First-principles data

| Formula | Symmetry | observed | Functional | Result |
|---|---|---|---|---|
| ZrRuCo4 | F-43m | - | r2SCAN meta-GGA | unit cell dimension a 6.770 Å; ρ$_{calc}$ 9.164 g cm⁻³; mean nearest-neighbour distance 2.524 Å; mean bond length at the Ru site for 16-fold coordination 2.839 Å |
| NaH3O2 | Pbca | a = 6.213 Å (298.15 K, diffraction, on the paper's own axes), density = 1.72 g/cm³ (orthorhombic) | HSE06+D3 | unit cell dimension a 6.122 Å; b lattice parameter 11.30 Å; length of lattice vector c 6.055 Å; ρ$_{calc}$ 1.839 g cm⁻³; mean nearest-neighbour distance 1.206 Å; mean interlayer spacing ⟨d⟩ 5.652 Å |